KRu₂As₂ (I4/mmm, tetragonal)
functional: r²SCAN+rVV10
volume: 21.0 Å³ per atom

Li₃Pt₂Bi₂ (R3m, rhombohedral)
functional: r²SCAN+rVV10
volume: 18.6 Å³ per atom

BaGe₂I₄ (P3̄m1, trigonal)
functional: r²SCAN+rVV10
volume: 40.8 Å³ per atom

Sr₄IrPt₃ (P3̄m1, trigonal)
functional: r²SCAN+rVV10
volume: 27.1 Å³ per atom

Hf₃Zr₃TcBi₂ (P6̄2m, hexagonal)
functional: r²SCAN
volume: 22.4 Å³ per atom

Mn₂As (P4/nmm, tetragonal)
functional: r²SCAN
volume: 15.7 Å³ per atom
expt.: volume = 14.86 Å³/atom (diffraction)

ordered TeI₀.₅Cl₀.₅ (R3m, rhombohedral)
functional: vdW-DF-cx
volume: 32.3 Å³ per atom

TlSnCl₃ (R3c, rhombohedral)
functional: r²SCAN
volume: 34.5 Å³ per atom

K₂SnSe₃ (Cmce, orthorhombic)
functional: r²SCAN+rVV10
volume: 29.3 Å³ per atom

BaSmCu2O5 (P4/mmm)
functional: r²SCAN
volume: 12.7 Å³ per atom

ScRuP (P6̄2m, hexagonal)
functional: r²SCAN
volume: 14.9 Å³ per atom

ordered Cd₀.₅Zn₀.₅SiAs₂ (P222₁, orthorhombic)
functional: HSE06
volume: 22.8 Å³ per atom

Ca2SiSe4 (Pnma)
functional: r²SCAN+rVV10
volume: 27.9 Å³ per atom

AcIr3Al2 (P6/mmm)
functional: r²SCAN
volume: 18.0 Å³ per atom

Ca₂Pd₃Zn (R3̄m, rhombohedral)
functional: PBEsol
volume: 18.2 Å³ per atom

BiCl3 (Pnma)
functional: r²SCAN+D4
volume: 30.2 Å³ per atom
expt.: BiCl3 (Pna21): volume = 27.58 Å³/atom (diffraction)

NaAlF₄ (Pnma, orthorhombic)
functional: r²SCAN
volume: 11.6 Å³ per atom
expt.: NaAlF4 (Cmcm): volume = 11.84 Å³/atom (diffraction)

LiAlI₄ (I4̄, tetragonal)
functional: LDA
volume: 35.3 Å³ per atom

ThHg₃ (P6₃/mmc, hexagonal)
functional: PBEsol
volume: 24.0 Å³ per atom
expt.: volume = 23.94 Å³/atom (diffraction)

LiMgTcSi (P4/nmm, tetragonal)
functional: r²SCAN
volume: 14.3 Å³ per atom

NaZnP (P6₃/mmc, hexagonal)
functional: LAK
volume: 20.3 Å³ per atom

RbCu₄PoS₂ (P4mm, tetragonal)
functional: r²SCAN
volume: 20.5 Å³ per atom

RbNa₂Ag₃Sb₂ (R3̄m, rhombohedral)
functional: r²SCAN+rVV10
volume: 27.3 Å³ per atom

RbTa(PO₄)₂ (C2/c, monoclinic)
functional: r²SCAN
volume: 15.9 Å³ per atom